Calculations on BaCu2CoSe4 in Ama2, #40 (at 300 K) with r2SCAN (remark: metallic, and in good metals electrons carry most of the heat; the lattice part leaves out scattering by electrons, so may be too high) yield a lattice thermal conductivity of 1.4 W/(m K), an isotopically pure lattice thermal conductivity of 1.4 W/(m K), a lattice thermal conductivity in 100 nm grains of 1.0 W/(m K), a lattice thermal diffusivity of 0.84 mm²/s, an isochoric heat capacity of 1.62 MJ/(m³ K) and a heat capacity weighted anharmonic linewidth percent of frequency of 2.5. Calculations on ferroelectric strontium bismuth niobate with r2SCAN (remark: signs depend on the cell's orientation) yield a piezoelectric stress coefficient (e15) of 1.60 C/m², a piezoelectric stress coefficient (e24) of 4.74 C/m², a piezoelectric stress coefficient (e31) of 1.04 C/m², a piezoelectric stress coefficient (e32) of 2.87 C/m² and a piezoelectric stress coefficient (e33) of 4.82 C/m². With r2SCAN, we obtain for CaZrO3 in R-3 (at 300 K) a frequency below which heat is carried in 100 nm grains (50%) of 96 cm-1 and a frequency below which heat is carried in 100 nm grains (90%) of 242 cm-1. Calculations on C8H22Al2F2N2O8P2 in P-1, #2 with r2SCAN+rVV10 (remark: without LO-TO splitting) yield a highest zone-center phonon frequency of 3148 cm⁻¹. With r2SCAN, we obtain for Sc3C4 in P4/mnc (at 600 K) a median free path (heat carriers) of 23 nm, a median speed (heat carriers) of 4.4 km/s and a median lifetime (heat carriers) of 4.4 ps. Calculations on VWSe2S2 in P-6m2, #187 with r2SCAN+rVV10 yield a rms displacement at 298 K (V, c) of 0.096 Å, a rms displacement at 298 K (V, perpendicular to c) of 0.070 Å, a rms displacement at 298 K (W, c) of 0.076 Å, a rms displacement at 298 K (W, perpendicular to c) of 0.059 Å, a rms displacement at 298 K (Se, c) of 0.091 Å and a rms displacement at 298 K (Se, perpendicular to c) of 0.080 Å. With r2SCAN, we obtain for K2Al2Si3O10 in Fdd2, #43 an electron Frohlich coupling of 5.40, an electron polaron binding of 198 meV, an electron polaron mass of 2.4 m_e, a hole Frohlich coupling of 14.0 and a mean longitudinal polar phonon of 34 meV. Calculations on La6Al2GeS14 in P3 with r2SCAN yield a nearest neighbours (Ge–S) of 2.18 Å, a nearest neighbours (Al–S) of 2.20 Å and a nearest neighbours (La–S) of 2.86 Å. With r2SCAN+U, we obtain for ZnIn2CrF6 in I4/mmm a volume of 15 Å³ per atom. Calculations on ordered Mg0.25Cd0.25Zn0.5O in I-42m, #121 (at 300 K) with r2SCAN yield a lattice thermal conductivity within one 100 nm grain (a) of 7.7 W/(m K), a lattice thermal conductivity within one 100 nm grain (b) of 7.7 W/(m K) and a lattice thermal conductivity within one 100 nm grain (c) of 5.8 W/(m K). With r2SCAN, we obtain for beta-gallium(III) oxide in C2/m, #12 (remark: without LO-TO splitting) a highest zone-center phonon frequency of 761 cm⁻¹. Experimentally, it has a highest zone-centre phonon of 766.2 cm⁻¹ (beta (monoclinic), single crystal, Raman spectroscopy). Calculations on Sr2GdCu2GaO7 in Ima2, #46 with r2SCAN and HSE06 yield an electronic permittivity of 4.18, an ionic permittivity of 9.74, a refractive index of 2.04, a birefringence of 0.146, a reflectance below the gap of 0.118 and an electronic polarisability of 20.8 Å³ per formula unit. With r2SCAN+U, we obtain for Co2(SeO3)F2 in Pnma, #62 (at 300 K) a median free path (heat carriers) of 33 nm, a median speed (heat carriers) of 2.8 km/s and a median lifetime (heat carriers) of 10 ps. With r2SCAN+U, we obtain for BiMn2O2(AsO4) in Pnma, #62 (remark: has imaginary modes) a most imaginary phonon frequency of -37 cm-1 and a highest phonon frequency of 900 cm-1. Calculations on BaZn2O3 in Immm, #71 with r2SCAN yield a volume of 13 Å³ per atom. Calculations on Sr2Ga2S5 in Pbca, #61 (at 300 K) with r2SCAN yield a lattice thermal conductivity within one 100 nm grain (a) of 1.1 W/(m K), a lattice thermal conductivity within one 100 nm grain (b) of 0.96 W/(m K) and a lattice thermal conductivity within one 100 nm grain (c) of 1.2 W/(m K). Calculations on Sm4N2S3 in C2/m, #12 (at 600 K) with r2SCAN yield a frequency below which heat is carried (50%) of 56 cm-1 and a frequency below which heat is carried (90%) of 122 cm-1. Calculations on tellurium dioxide (TeO2) in Ima2, #46 with r2SCAN yield a volume of 17 Å³ per atom. In the lab, TeO2 (P41212) shows a volume of 14.70 Å³/atom (diffraction). Calculations on n-type conduction in Zn(AsF6)F in Imma, #74 with HSE06+SOC yield a highest power factor over relaxation time (300 K) of 3.5 ×10¹⁰ W/(m K² s), a highest power factor over relaxation time (600 K) of 9.5 ×10¹⁰ W/(m K² s) and a highest power factor over relaxation time (900 K) of 17 ×10¹⁰ W/(m K² s). Calculations on n-type conduction in MgSiAsP in I2_12_12_1, #24 with r2SCAN+SOC yield a Seebeck coefficient at 900 K (doping 1e+18 per cm³) of -552 μV/K, a Seebeck coefficient at 900 K (doping 1e+19 per cm³) of -358 μV/K, a Seebeck coefficient at 900 K (doping 1e+20 per cm³) of -192 μV/K and a Seebeck coefficient at 900 K (doping 1e+21 per cm³) of -83 μV/K. With HSE06+SOC, we obtain for positive charge carriers (holes) in Cd2OS in Cmc2_1, #36 a Seebeck coefficient at 600 K (doping 1e+18 per cm³) of 702 μV/K, a Seebeck coefficient at 600 K (doping 1e+19 per cm³) of 504 μV/K, a Seebeck coefficient at 600 K (doping 1e+20 per cm³) of 307 μV/K and a Seebeck coefficient at 600 K (doping 1e+21 per cm³) of 117 μV/K. Calculations on YAlTe2 in Pm, #6 (at 300 K) with r2SCAN+rVV10 yield a cubic forces at classical thermal displacements percent of harmonic of 18, a four phonon percent of heat carrying phonons scattering of 8 and a tunnelling percent of conductivity of 1. With r2SCAN+rVV10, we obtain for KGdGeS4 in P2_1, #4 (at 300 K) a lattice thermal conductivity (a) of 1.5 W/(m K), a lattice thermal conductivity (b) of 1.2 W/(m K) and a lattice thermal conductivity (c) of 0.65 W/(m K). With r2SCAN, we obtain for Zn4B6O13 in I-43m (remark: signs depend on the cell's orientation) a second-harmonic coefficient (d14) of 0.85 pm/V.